1. Al₂BiLaO₆ (#225): r²SCAN volume 11 Å³/atom
2. rock-salt zinc telluride (#225): r²SCAN volume 23 Å³/atom; vs experiment: ZnTe (F-43m): volume = 28.08 Å³/atom (diffraction)
3. trigonal Te (P3121), at 3 GPa: vdW-DF-C09 volume 30 Å³/atom; vs experiment: Te (P3121) at ambient pressure: volume = 34.00 Å³/atom (diffraction)
4. NaBiTi2O6 (C2/m), +2% biaxial strain in the (100) plane: GGA-PBE volume 16 Å³/atom